Calculated properties

gamma-CuI by optB88-vdW -> average volume per atom 28.9 Å3/atom; vs experiment: volume = 27.74 Å³/atom (diffraction)
monoclinic NiPS3 (C2/m) by rev-vdW-DF2+U -> largest single-site spin moment (m_max) 1.570 Bohr magnetons; vs experiment: ordered moment = 1.05 μB (for Ni, by neutron diffraction)
α-CsCl (Pm-3m), (110) surface, 8.6 Å film by TPSS (remark: doubtful: it includes the strain energy of another functional's geometry) -> specific surface energy 0.11 J/m2
(11-20) trigonal ZnCd2S2Se surface (P3m1), 8.3 Å film by PBE0@PBE -> calculated band-gap energy 3.25 eV
HfMoAs2 (Imm2), neutral O interstitial, 36-atom cell, from the pure elements by r2SCAN (remark: doubtful: it includes the strain energy of another functional's geometry) -> E_form -2.17 eV
orthorhombic NiPtCo2Fe2 (Amm2) by MACE-MPA-0 (machine-learned potential) (remark: without LO-TO splitting) -> maximum zone-center phonon frequency (no LO-TO splitting) 233 cm-1
Sb2Te3 (R-3m), sheet, 1 layer by LDA -> ionization potential (IP) 5.18 eV
LaYTa2O8 (P2), Nb substituting for Ta (site 2 of 2), 1 in 4 by LDA -> lattice parameter along the a axis 5.163 angstrom, b lattice parameter 5.483 angstrom, c 5.340 angstrom, average bond length at the dopant site (6 nearest neighbors) 2.013 angstrom, relative change in volume per atom -0.200 %
orthorhombic VTiSi4 (F222) by PET-MAD-S 1.6 (machine-learned potential) -> lowest zone-centre optic mode frequency (negative when imaginary) 196.5 cm-1
(11-20) trigonal GaInPSb surface (P3m1), 4.2 Å film by PBEsol -> ionization potential (IP) 5.35 eV
(11-20) rhombohedral In2PAs surface (R3m), 6.4 Å film by PBE -> specific surface energy 0.54 J/m2
LaAgZnAs2 (P3m1) by PBEsol -> calculated smallest valence-to-conduction band gap at the same k-point 0.257 eV
orthorhombic ZrSc2SrO6 (Pmc21), neutral vacancy on the scandium sublattice, 40-atom cell by PBEsol (remark: doubtful) -> total spin magnetic moment of the cell 3 Bohr magnetons
rhombohedral NbZrSi2 (R-3m) by PBE -> formation energy -0.47 eV/atom
tetragonal YSc2N3 (I4/mmm) by PET-OMat-S (machine-learned potential) -> formation energy -1.85 eV/atom
HfZr2CN2 (Imm2), (010) surface, 4.6 Å film by PBEsol -> avg. NN distance rNN 2.200 angstrom, film thickness t from the outermost nuclear positions 2.368 angstrom, shortest nearest-neighbor distance 2.153 angstrom
(110) rutile-type SiO2 surface, 5.9 Å film by LDA -> ionization potential (IP) 8.39 eV; vs experiment: SiO2 (amorphous): ionisation energy = 9.4 eV
Rb2MnF4 (Fmmm) by PBEsol -> calculated largest gap near EF 2.206 eV, calculated energy of the lowest unoccupied state relative to the highest occupied state 2.206 eV
Si, (001) film, about 10 Å thick, with Pb for the outermost Si by PBEsol (remark: doubtful) -> electronic density of states near the Fermi level (within about 0.2 eV) 0.336 states/eV per atom
tetragonal CdTi2 (I4/mmm), neutral vacancy on the cadmium sublattice, 27-atom cell, Ti-rich by PET-OMAD-S (machine-learned potential) -> E_form 1.28 eV
rhombohedral Ni2Pt3CoFe2 (R3m) by EAM (force field) (remark: doubtful: the cell and its end members may not have kept one structure) -> E_mix (ref. FeCo2Ni and FePt2Ni, both R3m) -19.80 meV per atom
TaMoS3Te (P3m1), neutral Ta vacancy, 24-atom cell, from the pure elements by r2SCAN+rVV10 (remark: doubtful: it includes the strain energy of another functional's geometry) -> E_form 5.78 eV
(010) monoclinic NbYO4 surface (P2/c), 10.8 Å film by PBE0@PBE -> calculated band-gap energy 5.93 eV; vs experiment: bulk NbYO4 (C2/c): optical gap = 4.1 eV (absorbance spectrum)
monoclinic Sn2HfN4 (P21/m) by PBE (remark: doubtful: it includes the strain energy of another functional's geometry) -> formation energy -0.25 eV/atom